{"compound": "ordered GaAs0.25Sb0.75", "space_group": "P-4m2", "expt.": "GaAs0.25Sb0.75 (alloy, F-43m): band gap 0.68 eV (polycrystal, 300 K, optical)", "method": "revPBE", "computed band-gap energy [eV]": 0.00}
{"compound": "CaAu2O4", "space_group": "I41/a", "method": "PBEsol", "remark": "doubtful", "hole conductivity effective mass (directional harmonic mean) [m₀]": 1.897}
{"compound": "Sr2HfTiO6", "space_group": "P4/mmm", "system": "-3% uniaxial strain along [100]", "method": "CHGNet 0.3.0+D3(BJ) (machine-learned potential)", "volume per atom [Å^3/atom]": 12.9}
{"compound": "chalcopyrite copper gallium sulfide", "system": "+1.2% equibiaxial strain in (100)", "method": "r2SCAN", "strain energy [meV per atom]": 1.494, "half-trace of the in-plane stress tensor (compression negative) [GPa]": 1.255}
{"compound": "GaLuO3", "space_group": "R3", "method": "r2SCAN", "electron effective mass [m₀]": 0.35}
{"compound": "Pd2MnNiO4", "space_group": "P2/m", "system": "on the lattice of Pd2CoNiO4", "method": "optB88-vdW", "net spin moment [μ_B/atom]": 0.51}
{"compound": "MnSn2", "space_group": "I4/mcm", "system": "-1% uniaxial strain along [100]", "expt.": "unstrained MnSn2 (I4/mcm): volume 20.13 Å³/atom (diffraction)", "method": "PET-OMat-S (machine-learned potential)", "volume per atom [Å^3/atom]": 19.2}
{"compound": "PtSSe", "space_group": "P-3m1", "system": "P-3m1 ordering, 12% unlike pairs", "method": "PBE+D3(BJ)", "remark": "doubtful", "mean density of states in a window of roughly ±0.4 eV centred on E_F [states/eV per atom]": 0.208}
{"compound": "NaTlSe2", "space_group": "I-4m2", "method": "LDA", "mean density of states in a window of roughly ±0.2 eV centred on E_F [states/eV per atom]": 0.324}
{"compound": "TiCrC2", "space_group": "R-3m", "system": "-1.2% uniaxial strain along [0001]", "method": "PBE", "volume per atom [Å^3/atom]": 9.2}
{"compound": "MnFePtNi", "space_group": "Cmmm", "system": "1.5 GPa", "method": "r2SCAN", "net spin moment [μ_B/atom]": 1.69}
{"compound": "Pt3NiSi4", "space_group": "Pm", "system": "-1% equibiaxial strain in (010)", "method": "PBE", "first-shell Pt bond distance (max.) [angstrom]": 2.917, "out-of-plane strain normal to (010) [%]": 1.089}
{"compound": "MgTiO3", "space_group": "C2/m", "system": "+3% biaxial strain in the (001) plane, other dimensions held", "method": "PBEsol", "electron effective mass [m₀]": 4.82}
{"compound": "ZrRuGe2Si2", "space_group": "C2", "system": "-3% axial strain in the [010] direction", "method": "PBEsol", "remark": "doubtful: the average over energy may be far from the value at the Fermi level itself, and can even change the other way", "mean density of states in a window of roughly ±0.2 eV centred on E_F [states/eV per atom]": 0.237}
{"compound": "InTaO4 (indium tantalate)", "space_group": "Cmmm", "system": "(100)-plane biaxial strain: +2%, cell clamped out of plane", "method": "PBEsol", "computed lowest direct bandgap [eV]": 2.273}
{"compound": "Ca2Ni3O5", "space_group": "Immm", "method": "CHGNet 0.3.0 (machine-learned potential)", "lowest zone-centre optic mode frequency (negative when imaginary) [cm-1]": -84.86}
{"compound": "ordered Zr0.5Ti0.5O2", "space_group": "Pmn21", "system": "-1.5% equibiaxial strain in (001)", "method": "PBE", "first-shell Ti bond distance (max.) [angstrom]": 2.029, "out-of-plane strain normal to (001) [%]": 1.824}
{"compound": "NiAs-type manganese arsenide", "expt.": "density 6.3 g/cm³, a = 3.721, c = 5.707 Å (hexagonal NiAs-type, 300 K, powder XRD)", "method": "PBE", "ρ_calc [g/cm3]": 6.706, "mean nearest-neighbour distance [angstrom]": 2.528, "lattice constant a [angstrom]": 3.672, "length of lattice vector c [angstrom]": 5.507, "average distance from the As site to its 6 nearest neighbors [angstrom]": 2.528}
{"compound": "NiPdGe2", "space_group": "Pmn21", "system": "-3% equibiaxial strain in (001)", "method": "r2SCAN+rVV10", "mean density of states in a window of roughly ±0.2 eV centred on E_F [states/eV per atom]": 0.330}
{"compound": "Ge2Sc2Se5", "space_group": "P-3m1", "method": "WC", "remark": "doubtful: it includes the strain energy of another functional's geometry", "ΔE_f [eV/atom]": -1.02}
{"compound": "Mn3FeP4O16", "space_group": "Pm", "method": "PBE+U", "ΔE_f [eV/atom]": -2.42}
{"compound": "NbSeSBr2", "system": "sheet", "method": "PBEsol", "E_vac − E_CBM [eV]": 3.79}
{"compound": "Al2NAs", "space_group": "Pmn21", "system": "+2% axial strain in the [100] direction", "method": "r2SCAN+D3(BJ)", "mean density of states in a window of roughly ±0.2 eV centred on E_F [states/eV per atom]": 0.057}
{"compound": "SnWSe4", "space_group": "P2/m", "system": "1 GPa", "method": "rev-vdW-DF2", "lattice constant a [angstrom]": 5.698, "unit cell dimension b [angstrom]": 3.565, "length of lattice vector c [angstrom]": 6.909, "ρ_calc [g/cm3]": 7.330, "mean nearest-neighbour distance [angstrom]": 2.575, "distance from tin to the closest atom in its first coordination shell [angstrom]": 2.790}
{"compound": "RbCuH2O2", "space_group": "C2", "method": "r2SCAN", "computed band-gap energy [eV]": 2.69}
{"compound": "Li2CoCl4", "space_group": "Cmmm", "system": "+1.6% axial strain in the [100] direction", "method": "r2SCAN", "volume per atom [Å^3/atom]": 19.0}
{"compound": "NiAgPt2", "space_group": "P4/mmm", "method": "LDA", "mean density of states in a window of roughly ±0.2 eV centred on E_F [states/eV per atom]": 1.200, "Fermi-surface average of v_F [10⁵ m/s]": 3.109, "spin polarisation in the vicinity of the Fermi level [%]": -12.27, "largest on-site spin moment [μB]": 0.487}
{"compound": "cubic gallium arsenide", "expt.": "Vickers hardness 6.8 GPa (load 0.5 N, 295 K), longitudinal speed of sound 5.24 km/s, transverse speed of sound 3.35 km/s (single crystal, 300 K, piezoelectrically active shear mode), Debye temperature 345 K (zincblende, 0 K, from elastic constants)", "method": "GFN1-xTB (tight binding)", "empirical-model Hv [GPa]": 4.439, "isotropic aggregate V_P [km/s]": 4.370, "v_t (polycrystal) [km/s]": 2.428, "Debye temperature Θ_D from the average sound velocity [K]": 278.8}
{"compound": "KSr2AsCl2", "space_group": "P-6m2", "method": "revPBE", "volume per atom [Å^3/atom]": 34.2}
{"compound": "TaMoSi2", "space_group": "R-3m", "method": "PBEsol", "ΔE_f [eV/atom]": 0.08}
{"compound": "NaMg4Sc", "space_group": "F-43m", "method": "SevenNet-0 (machine-learned potential)", "B_0 [GPa]": 36}
{"compound": "CaHfMoO6", "space_group": "P312", "method": "MACE-MPA-0 (machine-learned potential)", "volume per atom [Å^3/atom]": 13.8}